Computed values

Calculations on orthorhombic Sc4SeS3 in #65 with r2SCAN yield a mean atomic volume of 18.4 Å³ per atom. With optB86b-vdW, we obtain for monoclinic tin telluride SnTe3 in #11 a mean atomic volume of 33.1 Å³ per atom. With HSEsol, we obtain for monoclinic potassium bismuth gallium chloride K16Bi7GaCl40 in #8 a mean atomic volume of 27.0 Å³ per atom. Calculations on monoclinic In2SbHSe2 in #11 (treated as non-magnetic) with r2SCAN+rVV10 yield a mean atomic volume of 27.6 Å³ per atom. With r2SCAN, we obtain for orthorhombic holmium rhodium silicide HoRh4Si2 in #62 a mean atomic volume of 14.7 Å³ per atom. With HSE06, we obtain for triclinic lanthanum copper cobalt oxide La7Cu16CoO32 in #1 a mean atomic volume of 11.7 Å³ per atom. With r2SCAN, we obtain for Ti4CuAg in P4/mmm a mean atomic volume of 16.1 Å³ per atom. Calculations on Ca2GeO4 in Pnma with r2SCAN yield a mean atomic volume of 14.4 Å³ per atom. In the lab, it shows a volume of 14.46 Å³/atom (295 K, diffraction). Calculations on NiPt7 in Fm-3m with r2SCAN yield a mean atomic volume of 14.9 Å³ per atom. Calculations on Sr23Ca9O32 in P4/mmm with r2SCAN0 yield a mean atomic volume of 16.1 Å³ per atom. With r2SCAN, we obtain for TaGa in P213 a mean atomic volume of 16.8 Å³ per atom. With optB86b-vdW, we obtain for laitakarite (Bi4Se3) in #166 a mean atomic volume of 30.5 Å³ per atom. Experiment gives it a volume of 30.08 Å³/atom (diffraction). With r2SCAN, we obtain for tetragonal MgBe35(CN2)36 in #121 a mean atomic volume of 9.6 Å³ per atom. Calculations on La7InNb24O72 in Cm with r2SCAN yield a mean atomic volume of 13.9 Å³ per atom. Calculations on orthorhombic Mg-Pd-Zn compound Mg3Pd3Zn2 in #71 with r2SCAN+rVV10 yield a mean atomic volume of 15.2 Å³ per atom. Calculations on tetragonal potassium cadmium antimonide KCd2Sb2 in #129 with r2SCAN+rVV10 yield a mean atomic volume of 29.8 Å³ per atom.